First-principles data

compound; space group; experimental value; method; result
CsGdZnTe3 (cesium gadolinium zinc telluride); Cmcm, no. 63; optical gap 2.13 eV (at an unstated temperature, by optical absorption, on a single crystal); rVV10; calculated Eg 0.81 eV
β-gallium(III) oxide; -; formation enthalpy -1080 kJ/mol (298 K); r²SCAN; E_form -2.07 eV per atom